Calculated properties

Crystal	Symmetry	Case	Theory	Remark	Result	experiment
FeB	Cmcm, #63	+4.5% shear strain between [100] and [001]	HSE06	doubtful: the cells may be in different spin or electronic states, so their differences needn't come from the stated change	net moment 1.40 μB/atom	unstrained FeB (Pnma): saturation moment per atom = 0.56 μB (extrapolated to 0 K)
zinc-blende GaAs	F-43m, #216	-	MGGAC	-	calculated band gap 2.05 eV	band gap = 1.42 eV (300 K, bulk)
ordered In0.5Al0.5Sb	P3m1, #156	-	PET-MAD-S 1.6 (machine-learned potential)	-	volume 32.1 Å³/atom	-
Ge4C	R3m	+3% biaxial strain in the (0001) plane, other dimensions held	HSE06	-	calculated band gap 0.00 eV	-
RhPtGe	F-43m, #216	-	optB86b-vdW	-	calculated band gap 0.00 eV	-
ScInOSe2	P4/nmm, #129	-	SevenNet-l3i5 (machine-learned potential)	-	lowest optical phonon at the zone centre (negative if imaginary) 22.29 cm⁻¹	-
CsTaO3	Cmmm, #65	-	SevenNet-0+D3(BJ) (machine-learned potential)	-	shear modulus (Hill average) 70.23 GPa; Young's modulus (Hill average) 180.2 GPa; Poisson's ratio (Hill average) 0.283; longitudinal speed of sound in a polycrystal 5.377 km/s; transverse speed of sound in a polycrystal 2.959 km/s; elastic Debye temperature 398.3 K	-
YNbO4	Cmmm, #65	-	HSE06	-	volume 13.1 Å³/atom	YNbO4 (C2/c): volume = 12.22 Å³/atom (diffraction)
Mo4InC2As	P-6m2, #187	on the lattice of V4InC2As	PBEsol	-	density of states within about 0.2 eV of the Fermi level 0.535 states/eV per atom	-
Y2VSbO8	I-4m2	on the lattice of Y2VAsO8	r2SCAN	-	calculated smallest direct gap 4.179 eV	-
Hf2CrN3	Immm, #71	+1.5% biaxial strain in the (001) plane, other dimensions held	OFR2	-	density of states within about 0.2 eV of the Fermi level 0.279 states/eV per atom; spin polarisation near the Fermi level -18.36 %; largest spin moment on one atom 2.729 μB	-
In4BAs5	Imm2	-	SG4	-	energy of formation 0.01 eV/atom	-
ordered Rb0.5Li2.5H2At	C222, #21	-	PBEsol	-	volume 17.7 Å³/atom	-
In3Al3P2Sb4	P3m1, #156	-	PBEsol	-	shear modulus (Hill average) 26.03 GPa; Young's modulus (Hill average) 67.22 GPa; elastic constant C11 90.62 GPa; elastic constant C12 36.25 GPa; elastic constant C13 30.89 GPa; elastic constant C33 105.8 GPa	-
ZrMoSi6	P4/mmm	-	LDA	-	calculated band gap 0.00 eV	-
Ga3P2As	Imm2, #44	-	B1WC	-	calculated smallest direct gap 2.251 eV	-